Computed values

scheelite-type SrMoO4 (I41/a) by r2SCAN+U -> V/N 14.6 Å³/atom [observed: volume 14.64 Å³/atom (298 K, diffraction)]
LiBS<sub>2</sub> (lithium metathioborate) (I-42d, no. 122) by GGA-PBE -> V/N 14.9 Å³/atom
LiGaO<sub>2</sub> (lithium metagallate) (Pnma, no. 62), spin-unpolarized by r2SCAN+U+rVV10 -> V/N 8.5 Å³/atom [observed: LiGaO2 (Pna21): volume 10.75 Å³/atom (diffraction)]
BaPb<sub>2</sub>Cl<sub>6</sub> (Pnma, no. 62) by HSEsol -> V/N 26.6 Å³/atom
CuMnVO<sub>4</sub> (Cmcm, no. 63) by r2SCAN+U -> V/N 11.6 Å³/atom [observed: volume 11.67 Å³/atom (293 K, diffraction)]
PdTa<sub>2</sub>S<sub>6</sub> (C2/m, no. 12) by rev-vdW-DF2 -> V/N 18.5 Å³/atom [observed: volume 19.25 Å³/atom (diffraction)]
CsAu<sub>2</sub>As (Fd-3m, no. 227) by r²SCAN -> V/N 42.4 Å³/atom
CaCu5-type GdFe5 (P6/mmm) by r²SCAN -> V/N 15.1 Å³/atom [observed: volume 14.36 Å³/atom (diffraction)]
Hg4O3Br (P-1) by r2SCAN+rVV10 -> V/N 19.9 Å³/atom
Hf<sub>5</sub>TaOs<sub>3</sub>Cu (P4/nmm, no. 129) by r²SCAN -> V/N 17.5 Å³/atom
Ag2CdSiSe4 (I-42m) by r2SCAN+rVV10 -> V/N 25.3 Å³/atom
NH<sub>4</sub>B<sub>5</sub>O<sub>8</sub>·4H<sub>2</sub>O (I-4, no. 82) by r2SCAN+rVV10 -> V/N 11.4 Å³/atom [observed: B5H12NO12 (Aea2): volume 9.50 Å³/atom (93 K, diffraction)]
KCr<sub>2</sub>F<sub>5</sub> (P2<sub>1</sub>/m, no. 11) by r2SCAN+U+rVV10 -> V/N 14.5 Å³/atom
CuFeI<sub>4</sub> (I-4, no. 82) by r2SCAN+rVV10 -> V/N 34.7 Å³/atom
Cs<sub>2</sub>TeSe<sub>4</sub> (Cmcm, no. 63) by r2SCAN+rVV10 -> V/N 34.9 Å³/atom
HfPt (Pnma, no. 62) by r²SCAN -> V/N 18.6 Å³/atom [observed: HfPt (Pm-3m): volume 16.85 Å³/atom (diffraction)]
RhSCl (P-3m1) by r2SCAN+D4 -> V/N 18.8 Å³/atom
SrP<sub>2</sub>O<sub>6</sub> (strontium metaphosphate) (C2, no. 5) by r²SCAN -> V/N 14.2 Å³/atom [observed: SrP2O6 (P21/c): volume 13.76 Å³/atom (diffraction)]
Rb<sub>2</sub>Nb<sub>3</sub>Cl<sub>9</sub> (C2/m, no. 12) by r2SCAN+rVV10 -> V/N 26.1 Å³/atom
cubic Fr2NaSbCl6 (Fm-3m) by HSEsol -> V/N 31.2 Å³/atom
Na<sub>2</sub>Pb<sub>2</sub>O<sub>5</sub> (P2<sub>1</sub>/m, no. 11) by r²SCAN -> V/N 13.8 Å³/atom
EuCdSb<sub>2</sub> (I4/mmm, no. 139) by r2SCAN+rVV10 -> V/N 27.5 Å³/atom
Mg<sub>2</sub>PtSi (F-43m, no. 216) by r²SCAN -> V/N 15.6 Å³/atom [observed: Mg2PtSi (P63/mmc): volume 16.73 Å³/atom (diffraction)]
ScZrPd (I4mm, no. 107) by r²SCAN -> V/N 19.9 Å³/atom
AgFe(SO<sub>4</sub>)<sub>2</sub> (C2/m, no. 12) by r²SCAN -> V/N 12.8 Å³/atom
LiEu<sub>2</sub>NiN<sub>2</sub> (Pmmm, no. 47) by r²SCAN -> V/N 16.1 Å³/atom
CsCaZnCl<sub>5</sub> (P-1, no. 2) by r2SCAN+rVV10 -> V/N 27.9 Å³/atom
Sr2CuGaO3S (P4/nmm) by r²SCAN -> V/N 14.7 Å³/atom
FeMo<sub>2</sub>O<sub>6</sub> (P4<sub>2</sub>/mnm, no. 136) by r²SCAN -> V/N 10.7 Å³/atom
Sc<sub>3</sub>PbB (Pm-3m, no. 221) by r²SCAN -> V/N 20.4 Å³/atom [observed: volume 19.75 Å³/atom (diffraction)]
YMgB (P-3m1, no. 164) by r²SCAN -> V/N 19.4 Å³/atom
LiBa<sub>2</sub>Cd<sub>2</sub>Bi<sub>4</sub> (Cmce, no. 64) by r2SCAN+rVV10 -> V/N 30.7 Å³/atom